crystal; space group; case; theory; remark; result; experiment
ordered Si₁.₅Ge₀.₅C₃; Cm; -; DFT-PBEsol; -; calculated Eg (direct) 0.796 eV; -
V₁₀NbW; P2/m; -; BEEF-vdW; doubtful: it includes the strain energy of another functional's geometry; energy relative to the C2/m ordering -1.083 meV atom⁻¹; -
GaAlNSb; P3m1; -; DFT-r2SCAN; -; atomic volume 19.1 Å^3/atom; -
Mo3Co2Ni; P-6m2; -; DFT-HSE06; doubtful: the reference from which the result counts may be unsound; heat of formation 0.33 eV per atom; -
Cu₂ZrTe₃; P2₁/m; -; HSE06+D3(BJ); doubtful; calculated Eg (direct) 0.509 eV; -
chalcopyrite CuBSe₂; I4̄2d; -4.5% biaxial strain in the (001) plane; DFT-PBEsol; -; electron effective mass m* 0.41 m_0; -
ordered Si₀.₅Ge₀.₅S₂; P1; -; DFT-r2SCAN; -; energy relative to the I4̄ ordering 2.492 meV atom⁻¹; -
Fr₃CuAg₂Bi₂; C2/m; C2/m order with 33% unlike pairs; PET-MAD-S 1.6 (machine-learned potential); -; heat of formation -0.22 eV per atom; -
Hf₃SnS₅Se₃; P3m1; -; TM; -; directionally averaged hole effective mass (harmonic mean) 0.579 m_0; -
Rb8AgAuBr6; Immm; -; DFT-r2SCAN; doubtful; electron effective mass m* 0.78 m_0; -
VNi₂Te₆; C2/m; -; rVV10; -; heat of formation -0.15 eV per atom; -
FePdS₂; P6̄m2; at 4 GPa; DFT (LDA); -; magnetization M 0.00 Bohr magnetons per atom; -
CuNb₁₃O₃₃; C2/m; +4.5% biaxial strain in the (100) plane, other dimensions held; DFT-HSE06; -; "calculated Eg (direct) 2.381 eV; E_strain 58.84 meV atom⁻¹; average of the two in-plane principal stresses (tension taken as positive) 12.57 GPa"; -
K₂SnSeTe; P2₁/m; +1.5% uniaxial strain along [010]; DFT-r2SCAN; -; "E_strain 0.893 meV atom⁻¹; tension-positive uniaxial stress 0.496 GPa"; -
HfTi₂NiSi₄; Pm; -; LAK; -; N(E) within ~0.2 eV of EF 0.488 states/eV per atom; -
Ag5Au2; C2/m; -; SCAN+rVV10; -; N(E) within ~0.2 eV of EF 0.264 states/eV per atom; -
La2Y2Ge2O; I4/mmm; -; DFT-PBEsol; -; bulk modulus B 81 GPa; -
Li₇NbO₆; R3; +2% biaxial strain in the (11-20) plane; DFT (LDA); -; "directionally averaged hole effective mass (harmonic mean) 1.213 m_0; E_strain 4.318 meV atom⁻¹; average of the two in-plane principal stresses (tension taken as positive) 3.730 GPa"; -
C₁₀H₈Br₂F₂Sb₂Pt; P1̄; +2% biaxial strain in the (100) plane; HSE06+D3; -; "lattice constant a 3.978 Å; unit-cell edge length b 9.021 Å; cell length c 10.26 Å; mass per unit volume 3.516 g/cm3; average distance from each atom to its closest neighbor 1.355 Å; minimum distance from C to its nearest neighbors 1.080 Å"; -
PdCo₂Sn₄; C2/m; -; HISS; -; calculated Eg 0.00 eV; -
hexagonal Ni₃In; -; +4.5% biaxial strain in the (0001) plane; MS-B86bl; -; "N(E) within ~0.2 eV of EF 0.751 states/eV per atom; DOS spin polarization near EF -37.99 %; maximum local spin moment 0.333 Bohr magnetons"; -
PdTe₂Br₆; P1̄; at 2 GPa; r²SCAN+D3(BJ); -; directionally averaged hole effective mass (harmonic mean) 0.878 m_0; -
Be₂Zn₅Se₂Te₅; R3m; -; DFT-r2SCAN; -; directionally averaged hole effective mass (harmonic mean) 0.323 m_0; -
Sc₂Y₂GaN₅; R3̄m; -; DFT-r2SCAN; -; "elastic stiffness c13 93.01 GPa; elastic stiffness c33 393.3 GPa; elastic stiffness c44 101.4 GPa; ν_VRH 0.283; polycrystalline longitudinal sound velocity 7.625 km s⁻¹; polycrystalline transverse sound velocity 4.193 km s⁻¹"; -
LaSm₃N₄; Pm3̄m; -3.6% uniaxial strain along [110], other dimensions held; DFT-r2SCAN; -; magnetization M 1.88 Bohr magnetons per atom; -
Ni; Im-3m; -; r²SCAN+rVV10; -; "N(E) within ~0.2 eV of EF 1.116 states/eV per atom; average Fermi velocity 3.856 10⁵ m/s; DOS spin polarization near EF -71.92 %; maximum local spin moment 0.622 Bohr magnetons; total energy with respect to the face-centered cubic phase 111.5 meV atom⁻¹"; Ni (fcc, Fm-3m): ordered moment 0.6 μB (for Ni, 0 K, neutron diffraction)
Cl (elemental chlorine); Cmce; +1.5% uniaxial strain along [100]; G0W0+BSE; doubtful: the cell may not be fully relaxed; "binding energy E_bind of the lowest momentum-direct exciton 3.427 eV; lowest bright exciton energy 5.908 eV; real part of the complex refractive index at 589 nm with excitonic effects 1.606"; -
YTiPt₆; P4/mmm; -; MACE-MPA-0 (machine-learned potential); -; "VRH shear modulus G 87.72 GPa; polycrystalline Young's modulus (Hill) 231.8 GPa; elastic stiffness c11 305.3 GPa; elastic stiffness c12 171.1 GPa; elastic stiffness c13 169.7 GPa; elastic stiffness c33 314.0 GPa"; -
Ta₅Rh₄Co; P4/mmm; -; rMS-RPBEl; doubtful: it includes the strain energy of another functional's geometry; heat of formation -0.42 eV per atom; -
Ni5CuSb2; R-3m; -; PET-OMat-S (machine-learned potential); -; heat of formation -0.09 eV per atom; -
hexagonal Ni₃Sn; -; -; DFT-r2SCAN; -; atomic volume 12.5 Å^3/atom; volume 12.89 Å³/atom (diffraction)
Cs3H2F; P-3m1; -; PET-MAD-S 1.6 (machine-learned potential); without LO-TO splitting; highest optical phonon frequency at Γ 737 cm^-1; -